Computed values

Compound  Space group  System  Theory  Remark  Result  expt.
ordered Zr₀.₅Ti₀.₅O₂  No. 119  -3% equibiaxial strain in (001), other strain components zero  rigid-ion Morse (force field)  -  strain-induced change in total energy 42.96 meV atom⁻¹; ⟨σ∥⟩ (tension positive) -19.32 GPa  -
SnCdO₃  No. 12  -  PBEsol  doubtful  mh* (harmonic average over directions) 2.965 mₑ  -
Cu2CdSnO4  C2/m  -  MACE-MPA-0 (machine-learned potential)  -  average volume per atom 14.7 Å3/atom  -
PbSiGe₂  No. 156  -  PBEsol  -  average volume per atom 25.9 Å3/atom  -
rhombohedral Bi  R-3m  +3% uniaxial strain along [1-100], other dimensions held  PBEsol  -  strain-induced change in total energy 6.773 meV atom⁻¹; stress along the uniaxial loading direction (positive for tension) 2.183 GPa  -
FeRuBi₂O₆  No. 146  -  MACE-MPA-0 (machine-learned potential)  -  Voigt–Reuss–Hill shear modulus 39.73 GPa; VRH Young's modulus 105.4 GPa; c11 169.3 GPa; c12 98.33 GPa; c13 68.69 GPa; c33 122.5 GPa  -
Fe₃LaB₄O₁₂  No. 155  under biaxial strain of +0.75% in the (0001) plane  r2SCAN  not the ground state  average volume per atom 10.3 Å3/atom  unstrained Fe3LaB4O12 (R32): volume = 10.09 Å³/atom (diffraction)
TaCu₃Se₄  No. 215  -  PBEsol  -  E_form -0.48 eV/atom  -
ordered MoS₁.₅Se₀.₅  No. 156  -  HSE06@PBE  -  theoretical band gap 1.16 eV  MoS1.5Se0.5 (alloy, P63/mmc): optical gap = 1.79 eV (1 layer, photoluminescence)
WTaS₂Se₂  No. 187  -  PBE+D3(BJ)  -  average volume per atom 19.3 Å3/atom  -
GaB₅N₃P₃  No. 38  -  rVV10  -  E_form -0.01 eV/atom  -
VS₂  -  sheet, biaxial strain ε∥ = +3%  PBEsol+U  -  largest single-site spin moment (m_max) 1.225 Bohr magnetons; strain-induced change in total energy 17.26 meV atom⁻¹; avg. in-plane σ2D (tension > 0) 2.669 N/m  -